First-principles data

Crystal & Symmetry & Case & Functional & Remark & Result & lab value \\
\hline
SnF₂ & P3̄m1, trigonal & - & r2SCAN & - & magnetization M 0.00 Bohr magnetons per atom & - \\
AgAuI2 & C2 & - & r2SCAN & - & formation enthalpy -0.17 eV atom⁻¹ & - \\
TlGe₃TeI₅ & P2₁/m, monoclinic & - & optB86b-vdW & - & mass per unit volume 5.56 g/cc; E_hull (compound itself excluded from the hull) 36 meV per atom & - \\
Ir₂KP₂ & I4/mmm, tetragonal & - & phonons alone in r²SCAN, at 300 K & - & electron λ_mfp (300 K, r2SCAN) 12.3 nm & - \\
Tl₂MgCa & Fm3̄m, cubic & - & r²SCAN, for the best-conducting or the mean polarisation & above a zero of ε1 at 3.08 eV that is too damped to count & Epl of the lowest plasmon mode (best-conducting or average polarization) 10.98 eV & - \\
SrKSF & P4/mmm, tetragonal & - & optB86b-vdW & - & calculated band-gap energy 2.95 eV & - \\
scheelite-type HfSiO₄ & - & - & r2SCAN & - & V/N 9.7 Å^3/atom & HfSiO4 (I41/amd): volume 10.73 Å³/atom (diffraction) \\
PtAg3 & Pm-3m & - & r²SCAN with the coupling to phonons & - & linear specific heat coefficient at the r2SCAN level 3.36 mJ/(mol K²) & - \\
LiVMo3O12 & R3 & - & r²SCAN+rVV10 & - & formation enthalpy -2.19 eV atom⁻¹ & - \\
ZrRb₂S₃ & Cmcm, orthorhombic & gap: HSE06, wavelength: 589, thickness: 500 & an independent-particle absorption spectrum (r²SCAN+rVV10, shifted to HSE06's gap) & - & calculated energy of the absorption threshold above the fundamental gap 0.03 eV; polarization anisotropy of the absorption onset 1.41 eV; optical absorption coefficient α at 589 nm 0.00 per μm; maximum theoretical power conversion efficiency (PCE) of a solar absorber layer 500 nm thick 9.7 %; n(589 nm) 2.23; optical birefringence at 589 nm 0.254 & - \\
Cd₂CaAs₂ & P3̄m1, trigonal & - & DD-RSH-CAM with spin-orbit coupling & - & calculated DD-RSH-CAM minimum direct gap minus fundamental gap 0.00 eV & - \\
Mg2Os(CN)6 & P-31m & - & r2SCAN & - & high-frequency dielectric constant ε∞ 3.38 & - \\
Bi2ZnPdO6 & P21/c & - & HSE06 & - & calculated band-gap energy 1.88 eV & - \\
ThAsBr & Pnma, orthorhombic & - & r2SCAN & - & V/N 30.0 Å^3/atom & - \\
Nb₂KCsO₆ & R3m, rhombohedral & - & r²SCAN, of the electrons alone, at long wavelengths & - & real part of the refractive index 2.141; birefringence magnitude 0.156 & - \\
PaYC₂ & R3̄m, rhombohedral & - & r2SCAN & - & magnetization M 0.00 Bohr magnetons per atom & - \\
Ag₃TeI & Pmmn, orthorhombic & - & r²SCAN+rVV10 & - & formation enthalpy -0.15 eV atom⁻¹ & - \\
AuCl & P4₂/ncm, tetragonal & - & HSE06 & - & calculated smallest direct gap 2.82 eV & - \\
NbP₃ & Pnma, orthorhombic & - & r2SCAN & - & formation enthalpy -0.53 eV atom⁻¹ & - \\
GeBiAt & R3̄m, rhombohedral & - & rev-vdW-DF2 & - & mass per unit volume 7.46 g/cc; E_hull (compound itself excluded from the hull) 142 meV per atom; DOS at the Fermi level 0.16 per eV per atom & - \\
La₂O₂BrCl & P4mm, tetragonal & - & r2SCAN & - & V/N 20.7 Å^3/atom & - \\
BiAgS₂ & R3̄m, rhombohedral & - & r²SCAN+D4, averaged at 300 K & - & direction-averaged hole mass 0.33 m_0 & - \\
Mg₄Li₂O₅ & R3̄m, rhombohedral & - & a calculation of effective masses (r²SCAN on HSE06's structure, without spin-orbit coupling) & - & hole effective mass in the lightest direction 1.84 m_0; splitting between the top two valence bands at the VBM 0.00 eV; minimum CB to CB+1 separation ΔE_min around the CBM 1.14 eV; smallest energy separation to the next band among states near the valence band maximum 0.00 eV & - \\
Ru₂MgY₃ & P4/mmm, tetragonal & - & PBEsol & - & ρ_max/ρ_min over crystal directions 1.04; ρel-ph (T = 300 K, lowest-resistivity direction) 16.08 μΩ cm; ρ(300 K) for 8 nm × 8 nm wire 28.8 μΩ cm; electron momentum relaxation time at 300 K (Drude model) 15.2 fs; PBEsol plasma energy 4.45 eV; resistivity due to phonon scattering at 77 K, calculated with Ziman's formula 2.83 μΩ cm & - \\
IrYP & P6̄m2, hexagonal & - & PBE & - & formation enthalpy -1.16 eV atom⁻¹ & - \\
BeMg₂AsN & P4/mmm, tetragonal & - & r2SCAN & - & magnetization M 0.00 Bohr magnetons per atom & - \\
TiTaRu2 & R-3m & - & r2SCAN & - & V/N 15.1 Å^3/atom & - \\
CuWO₆As & Pnma, orthorhombic & - & r2SCAN & - & E_hull (compound itself excluded from the hull) 58 meV per atom & - \\
LaRu4Bi12 & Im-3 & - & r2SCAN & - & V/N 27.0 Å^3/atom & - \\
Al₂ZnS₄ & Fd3̄m, cubic & - & r2SCAN & - & me* 0.45 m_0 & - \\
TiAg₂Cs₂S₄ & P4₂/mcm, tetragonal & - & r²SCAN+rVV10 & - & Γ_4ph/Γ_total of heat-carrying phonons at 300 K (r2SCAN, BTE) 14 %; largest eigenvalue of κ_lat (r2SCAN, phonon BTE, T = 300 K) 1.09 W/m-K & - \\
BiO₂ & P4₂/mnm, tetragonal & - & r2SCAN & - & magnetization M 0.00 Bohr magnetons per atom & - \\